SrGe3Si [I4mm, tetragonal] / r2SCAN (remark: doubtful: two programs disagree under PBEsol) / c-axis lattice parameter 9.122 Å
Ir2In2B [Immm, orthorhombic], under an applied pressure of 1.5 GPa / LDA / volume 15.3 Å³ per atom
Mg3Zn2Se5 [I-4m2, tetragonal] / SevenNet-l3i5 (machine-learned potential) / incompressibility 47 GPa
CaMgAg4 [F-43m, cubic] / rSCAN / volume 20.5 Å³ per atom
3C-SiC [F-43m, cubic] / AFQMC / incompressibility 226 GPa; vs measured: bulk modulus = 227 GPa (3C, Raman)
GaGeO3 [P-31m, trigonal], uniaxial strain ∥ [11-20]: -1.2% / PBEsol / min. optical phonon freq. at Γ (imag. as negative) 137.0 cm-1 / relative permittivity ε_r (electronic contribution, averaged over directions) 4.088 / mean long-wavelength refractive index 2.022
EuIrGe2 [R-3m, rhombohedral] / HSE12s (remark: doubtful: it relaxed to a cell whose proportions differ from the given one's by over 8%; without LO-TO splitting) / highest phonon wavenumber at q = 0 (without LO–TO splitting) 206 cm-1
CaZn3Ga [I4mm] / PBEsol / min. optical phonon freq. at Γ (imag. as negative) 69.28 cm-1 / ρ_ph(300 K) in the ab plane 12.87 μΩ cm / phonon-limited resistivity along the c axis at 300 K 10.99 μΩ cm / total EPC strength λ 0.478 / electronic mean free path at T = 300 K 8.442 nm
TiWAl [P6_3/mmc, hexagonal] / PBEsol+DMFT / largest screened d-shell local moment in the paramagnetic phase 0.093 Bohr magnetons / max. d-shell μ_inst 1.629 Bohr magnetons / quasiparticle mass enhancement factor m*/m_b 1.082
α-Sr2VO4 [I4/mmm, tetragonal], (100)-plane biaxial strain: +1.6% / MACE-MPA-0 (machine-learned potential) / volume 14.0 Å³ per atom; vs measured: unstrained Sr2VO4 (I4/mmm): volume = 13.22 Å³/atom (diffraction)
Cs2SbOF5 [I4mm, tetragonal] / LDA (remark: doubtful: it includes the strain energy of another functional's geometry) / heat of formation -2.66 eV atom⁻¹
VRuCu2 [P4/mmm] / MACE-MPA-0 (machine-learned potential) / elastic stiffness constant C44 120.7 GPa / ν (Hill average) 0.381
RhGe2 [Fm-3m] / LDA (VWN) / density of states N(E) averaged over approximately E_F ± 0.2 eV 0.414 states/eV per atom / ⟨v_F⟩ 7.248 10⁵ m/s
AlB2-type ZrB2, (10-10)-plane biaxial strain: -1% / PBEsol / min. optical phonon freq. at Γ (imag. as negative) 468.0 cm-1
Be4Zn4S7Se [P3m1, trigonal] / PBEsol / heat of formation -0.89 eV atom⁻¹
LuPd2Ag [P4/mmm, tetragonal] / HSE06 / calculated E_gap 0.00 eV